PBE gives NbCrCN (space group P3m1) a bulk modulus B0 of 316 GPa.

PET-OMat-S (machine-learned potential) gives rock-salt TaC (space group Fm-3m) a bulk modulus B0 of 323 GPa. Experimentally, it has a bulk modulus of 330 GPa.

MACE-MPA-0+D3(BJ) (machine-learned potential) predicts that ScSb3Se4Te2 (space group R3m) has a bulk modulus B0 of 31 GPa.

SevenNet-0 (machine-learned potential) gives Zn2Ga3AlO8 (space group R-3m) a bulk modulus B0 of 169 GPa.

SevenNet-l3i5 (machine-learned potential) gives TaNbO4 (space group Cmmm) a bulk modulus B0 of 221 GPa.

LDA predicts that fcc Pd has a bulk modulus B0 of 228 GPa. In the lab, it shows a bulk modulus of 193.1 GPa (fcc, 298 K, derived from single-crystal elastic constants).

PBE predicts that hexagonal InN has a bulk modulus B0 of 124 GPa. When it is measured, the bulk modulus is 125.5 GPa (powder, x-ray diffraction in a diamond-anvil cell).

PET-OMat-S (machine-learned potential) gives HfZrMo2N4 (space group Cm) a bulk modulus B0 of 280 GPa.

MACE-MPA-0+D3(BJ) (machine-learned potential) predicts that Ag3TaSb2O9 (space group P-3m1) has a bulk modulus B0 of 169 GPa.

EAM (force field) gives Fe2PtNi (space group Pmmm) a bulk modulus B0 of 167 GPa.

EAM (force field) predicts that Fe2CoPt (space group Cmcm) has a bulk modulus B0 of 241 GPa.

r2SCAN gives ZnAl2O4 (space group Fd-3m) (keeping the ZnGa2O4 lattice) a bulk modulus B0 of 142 GPa. Measurements on unstrained ZnAl2O4 (gahnite, Fd-3m) find a bulk modulus of 201.7 GPa (powder, isothermal, third-order Birch-Murnaghan, unusually high K' = 7.62).

MACE-MPA-0+D3(BJ) (machine-learned potential) gives Ga4P2AsSb (space group P-42m) a bulk modulus B0 of 74 GPa.

PBE+D3 predicts that Cu2AsBr (space group R3m) has a bulk modulus B0 of 53 GPa.

PET-OMAD-S (machine-learned potential) gives GaAlP2 (space group P-4m2) a bulk modulus B0 of 80 GPa.

PET-OMat-S (machine-learned potential) gives InBP2 (space group P-4m2) a bulk modulus B0 of 93 GPa.

PET-OMat-S (machine-learned potential) gives Na8SeS3 (space group Pm-3m) a bulk modulus B0 of 23 GPa.

GFN1-xTB (tight binding) predicts that ScIn7N8 (space group C2/m) has a bulk modulus B0 of 71 GPa.

PBE+D3(BJ) gives zinc-blende ZnO a bulk modulus B0 of 138 GPa. When ZnO (P63mc) is measured, the bulk modulus is 139.4 GPa (adiabatic).

PBE predicts that WVO4 (space group P2/m) has a bulk modulus B0 of 218 GPa.

SevenNet-l3i5+D3(BJ) (machine-learned potential) predicts that BaGaBO3Cl2 (space group P63/m) has a bulk modulus B0 of 43 GPa.

PET-OMAD-S (machine-learned potential) predicts that CdZnSe2 (space group P3m1) has a bulk modulus B0 of 55 GPa.

SevenNet-0 (machine-learned potential) predicts that SnCSi2O8 (space group C2) has a bulk modulus B0 of 32 GPa.

PET-OMat-S (machine-learned potential) predicts that Ta2Mo2GeSi7 (space group Imm2) has a bulk modulus B0 of 182 GPa.